Simulation summary

r²SCAN+rVV10 run on ThHfO₄ (I4₁/a) finished: formation energy from the elements = -4.0 eV/atom
r2SCAN run on K₂BaTa₂O₇ (I4mm) finished: formation energy from the elements = -3.0 eV/atom
LAK run on RbZnP (P6₃/mmc) finished: ρ_calc = 3.77 g/cc, energy above the lowest-energy combination of other phases = -106 meV atom⁻¹
r2SCAN run on K₄Au₇Sn₂ (R3̄m) finished: formation energy from the elements = -0.4 eV/atom
r2SCAN run on hafnium silicon telluride (P4/nmm) finished: K_0 = 41 GPa
r2SCAN run on CrFeCoAl (F4̄3m) finished: total magnetic moment per atom = 0.5 μB/atom; vs expt.: CrFeCoAl (alloy, Pm-3m): saturation moment per atom 0.5 μB (SQUID magnetometry at 8 K)
r2SCAN run on GdCo₂Be₂ (I4/mmm) finished: K_0 = 109 GPa
HSE06 run on Hf7O8N4 (P1) finished: theoretical bandgap = 4.6 eV